First-principles data

* MoCu6 in P-1: r²SCAN volume 12.2 Å3/atom
* hexagonal LiNbMoB6 in #194: r²SCAN volume 8.6 Å3/atom
* BaLaSbO5 in P42/n, no spin: r²SCAN volume 15.8 Å3/atom
* cubic MnHf2S4 in #227: r²SCAN volume 20.6 Å3/atom
* trigonal In3Ge2 in #164: r²SCAN volume 26.6 Å3/atom
* monoclinic NiRhSe4 in #10: r²SCAN volume 18.9 Å3/atom
* YMn3O5 in P3m1: r²SCAN volume 12.8 Å3/atom
* orthorhombic CaCuMgVSe4 in #36: r²SCAN volume 20.8 Å3/atom
* cubic Zr3MnCo2O in #227: r²SCAN volume 14.6 Å3/atom
* Cu5Co13O24 in P1: r2SCAN+U volume 9.5 Å3/atom
* Sr4CoFeN4 in P21/m: r²SCAN volume 18.4 Å3/atom
* trigonal Mn3CoSb5 in #156: r2SCAN+rVV10 volume 21.3 Å3/atom
* cubic YNb3C3 in #221: r²SCAN volume 13.8 Å3/atom
* orthorhombic NiSi3 in #63: r²SCAN volume 16.7 Å3/atom
* monoclinic Sr2ZnSiS5 in #14: r²SCAN volume 23.2 Å3/atom
* Mn2Ga6P in Cmm2: r²SCAN volume 17.5 Å3/atom
* trigonal FeCuC in #156: r²SCAN volume 9.8 Å3/atom
* tetragonal Ni4Pd13Sn3 in #123: r²SCAN volume 14.8 Å3/atom
* monoclinic SrGePN3 in #4: r²SCAN volume 14.4 Å3/atom
* CuMgGe3N5 in Cmcm: r²SCAN volume 12.6 Å3/atom
* monoclinic CaMnSi2O6 in #15: r2SCAN+U volume 11.6 Å3/atom [experiment: volume 11.48 Å³/atom (diffraction)]
* tetragonal TiNb2O6 in #136: r2SCAN+U+rVV10 volume 11.3 Å3/atom
* monoclinic AgAsSe3 in #5: r2SCAN+rVV10 volume 27.2 Å3/atom
* monoclinic La3Sc2AlO9 in #15: r²SCAN volume 12.5 Å3/atom